We ran HSE06 on a substitutional zinc impurity at the copper site (Zn_Cu) in tetragonal cuprous aluminum tetrachloride (No. 82) (20% Zn-doped) and found that its length of lattice vector a is 5.896 Å, its c is 10.14 Å, its average distance from the impurity site to the 4 nearest atoms is 2.704 Å and its per-atom volume change ΔV/V0 is 5.396 %.

We ran HSE06 on a substitutional germanium impurity at the magnesium site (Ge_Mg) in tetragonal magnesium acetylide (No. 136) (1 out of 16) and found that its length of lattice vector a is 3.952 Å, its c is 4.976 Å, its average distance from the impurity site to the 2 nearest atoms is 2.327 Å and its per-atom volume change ΔV/V0 is 1.796 %.

We ran r2SCAN on KSn2I5 (Fmmm) (remark: doubtful: the cell's symmetry or starting geometry may have kept it from a lower structure) and found that its length of lattice vector a is 12.73 Å and its unit-cell parameter b is 12.74 Å.

When monoclinic Zn3AsBr2I (No. 6) is calculated with r2SCAN, the length of lattice vector a is 6.703 Å, the unit-cell parameter b is 4.157 Å and the c is 7.341 Å.

When a substitutional manganese impurity at the titanium site (Mn_Ti) in orthorhombic TiNb6Ga (No. 38) (1 out of 4) is calculated with r2SCAN, the length of lattice vector a is 3.368 Å, the unit-cell parameter b is 9.105 Å, the c is 9.050 Å, the average distance from the impurity site to the 14 nearest atoms is 2.971 Å and the per-atom volume change ΔV/V0 is -1.115 %.

We ran r2SCAN on a substitutional indium impurity at the silicon site (In_Si) (next to 3 C) in monoclinic Ge2SiC (No. 6) (1 out of 6) and found that its length of lattice vector a is 6.381 Å, its unit-cell parameter b is 3.530 Å, its c is 8.791 Å, its average distance from the impurity site to the 3 nearest atoms is 2.254 Å and its per-atom volume change ΔV/V0 is 3.379 %.

We ran r2SCAN on orthorhombic YWN3 (No. 26) and found that its length of lattice vector a is 3.575 Å, its unit-cell parameter b is 5.960 Å and its c is 6.076 Å.

When a substitutional platinum impurity at the silicon site (Pt_Si) (next to 4 Si and 4 Zr) in monoclinic zirconium disilicide (No. 15) (1 out of 20) is calculated with r2SCAN, the length of lattice vector a is 3.702 Å, the unit-cell parameter b is 14.86 Å, the c is 3.668 Å, the average distance from the impurity site to the 8 nearest atoms is 2.716 Å and the per-atom volume change ΔV/V0 is 0.346 %.

We ran PBEsol on a substitutional zirconium impurity at the titanium site (Zr_Ti) in hexagonal TiPo (No. 194) (1 out of 18) and found that its length of lattice vector a is 3.736 Å, its c is 7.534 Å, its average distance from the impurity site to the 6 nearest atoms is 2.983 Å and its per-atom volume change ΔV/V0 is 0.948 %.

When monoclinic MgAu2F8 (No. 12) is calculated with HSE06+D3, the length of lattice vector a is 8.939 Å, the unit-cell parameter b is 6.468 Å and the c is 5.452 Å.

We ran PBEsol on monoclinic KLi2LuSb2 (No. 12) and found that its length of lattice vector a is 8.007 Å, its unit-cell parameter b is 4.628 Å, its c is 8.427 Å, its calculated density is 5.014 g/cc, its nearest-neighbor distance averaged over all atoms is 2.915 Å and its average distance from Lu to its 12 nearest neighbors is 3.152 Å.

When Li substituting for Nb (7-fold site) in Nb5Se4 (I4/m) (1 in 15) is calculated with r2SCAN, the length of lattice vector a is 9.899 Å, the c is 3.495 Å, the average distance from the impurity site to the 7 nearest atoms is 2.696 Å and the per-atom volume change ΔV/V0 is 0.433 %.

We ran r2SCAN on a substitutional arsenic impurity at the selenium site (As_Se) in cubic ordered Mg0.75Hg0.25Se (No. 215) (1 out of 16) and found that its length of lattice vector a is 6.008 Å, its average distance from the impurity site to the 4 nearest atoms is 2.578 Å and its per-atom volume change ΔV/V0 is 0.269 %.

When a substitutional sulfur impurity at the oxygen site (S_O) (3-fold site) in orthorhombic magnesium molybdate (No. 63) (1 out of 24) is calculated with HSE06, the length of lattice vector a is 5.823 Å, the unit-cell parameter b is 8.727 Å, the c is 6.561 Å, the mean dopant–nearest-neighbour distance is 2.188 Å and the per-atom volume change ΔV/V0 is 4.578 %.

We ran r2SCAN on Se substituting for Te in Sb3Te2 (R-3m) (1 in 26) and found that its length of lattice vector a is 4.231 Å, its c is 31.04 Å, its average distance from the impurity site to the 6 nearest atoms is 3.264 Å and its per-atom volume change ΔV/V0 is -0.375 %.

We ran r2SCAN on monoclinic ordered Mg0.5Cd0.5Se (No. 8) and found that its length of lattice vector a is 14.16 Å, its unit-cell parameter b is 4.276 Å, its c is 7.378 Å, its calculated density is 4.450 g/cc, its nearest-neighbor distance averaged over all atoms is 2.590 Å and its ∠(a, c) of the conventional cell is 100.1 deg.

When a substitutional lead impurity at the tin site (Pb_Sn) in tetragonal Na2CdSnTe4 (No. 82) (1 out of 4) is calculated with r2SCAN, the length of lattice vector a is 7.255 Å, the c is 11.73 Å, the average distance from the impurity site to the 4 nearest atoms is 2.860 Å and the per-atom volume change ΔV/V0 is 0.678 %.

When a substitutional sodium impurity at the lead site (Na_Pb) (site 4 of 4) in monoclinic Pb7STe6 (No. 12) (1 out of 21) is calculated with r2SCAN, the length of lattice vector a is 7.889 Å, the unit-cell parameter b is 4.536 Å, the c is 26.19 Å, the average distance from the impurity site to the 6 nearest atoms is 3.244 Å and the per-atom volume change ΔV/V0 is -0.801 %.

When monoclinic PdAg2F5 (No. 15) is calculated with PBEsol, the length of lattice vector a is 10.87 Å, the unit-cell parameter b is 5.481 Å, the c is 8.219 Å, the calculated density is 6.125 g/cc, the nearest-neighbor distance averaged over all atoms is 2.075 Å and the ∠(a, c) of the conventional cell is 112.5 deg.

When a substitutional tin impurity at the antimony site (Sn_Sb) in tetragonal NaMgSb (No. 129) (1 out of 16) is calculated with r2SCAN, the length of lattice vector a is 4.629 Å, the c is 7.680 Å, the average distance from the impurity site to the 9 nearest atoms is 3.134 Å and the per-atom volume change ΔV/V0 is 0.037 %.

We ran r2SCAN on rhombohedral Ta3W2Mo3 (No. 166) and found that its length of lattice vector a is 9.070 Å and its c is 5.537 Å.

We ran r2SCAN on Ba2CuTeO6 (I4/mmm) (remark: doubtful: two programs disagree under PBEsol) and found that its length of lattice vector a is 5.601 Å and its c is 8.674 Å.

When a substitutional germanium impurity at the nitrogen site (Ge_N) (site 2 of 2) in wurtzite-derived zinc silicon nitride (1 out of 16) is calculated with HSE06, the length of lattice vector a is 5.398 Å, the unit-cell parameter b is 6.370 Å, the c is 5.070 Å, the average distance from the impurity site to the 2 nearest atoms is 2.200 Å and the per-atom volume change ΔV/V0 is 5.817 %.

When orthorhombic Ca2BN2Cl (No. 62) is calculated with r2SCAN, the length of lattice vector a is 11.65 Å, the unit-cell parameter b is 3.895 Å, the c is 9.008 Å, the calculated density is 2.509 g/cc, the nearest-neighbor distance averaged over all atoms is 1.934 Å and the shortest interatomic distance is 1.331 Å. Experimentally, it has a = 11.657, b = 3.891, c = 8.965 Å (single crystal, single-crystal diffraction, on the paper's own axes). Experimentally, Ca2BN2Cl (orthorhombic) has a density of 2.5 g/cm³ (from X-ray cell).

When Hf substituting for In in CdIn2O4 (I41/amd) (1 in 8) is calculated with r2SCAN, the length of lattice vector a is 6.540 Å, the c is 9.260 Å, the average distance from the impurity site to the 6 nearest atoms is 2.100 Å and the per-atom volume change ΔV/V0 is 0.917 %.

We ran r2SCAN on monoclinic Au3Ag4Sn2 (No. 12) and found that its length of lattice vector a is 9.604 Å, its unit-cell parameter b is 4.181 Å, its c is 8.970 Å, its calculated density is 12.43 g/cc, its nearest-neighbor distance averaged over all atoms is 2.931 Å and its ∠(a, c) of the conventional cell is 110.9 deg.

We ran r2SCAN on a substitutional germanium impurity at the copper site (Ge_Cu) in trigonal Cu2Al3 (No. 164) (1 out of 12) and found that its length of lattice vector a is 4.098 Å, its c is 5.150 Å, its average distance from the impurity site to the 11 nearest atoms is 2.838 Å and its per-atom volume change ΔV/V0 is 2.955 %.

When Ti5NbC3 (C2/m) is calculated with r2SCAN, the length of lattice vector a is 9.532 Å, the unit-cell parameter b is 7.103 Å and the c is 7.824 Å.

When tetragonal MnFeRh4Al2 (No. 123) is calculated with r2SCAN, the length of lattice vector a is 4.235 Å and the c is 5.991 Å.

We ran r2SCAN on monoclinic Pd8Zn3 (No. 12) and found that its length of lattice vector a is 8.652 Å, its unit-cell parameter b is 3.817 Å, its c is 10.11 Å, its calculated density is 10.85 g/cc, its nearest-neighbor distance averaged over all atoms is 2.680 Å and its ∠(a, c) of the conventional cell is 106.0 deg.

We ran PBEsol on a substitutional bismuth impurity at the barium site (Bi_Ba) in cubic barium zirconate (1 out of 8) and found that its length of lattice vector a is 4.179 Å, its average distance from the impurity site to the 12 nearest atoms is 2.925 Å and its per-atom volume change ΔV/V0 is -0.100 %.

When In substituting for Cd (site 2 of 3) in ZnCdTe2 (P3m1) (11.1% In) is calculated with r2SCAN, the length of lattice vector a is 4.457 Å, the c is 22.42 Å, the average distance from the impurity site to the 4 nearest atoms is 2.923 Å and the per-atom volume change ΔV/V0 is 0.898 %.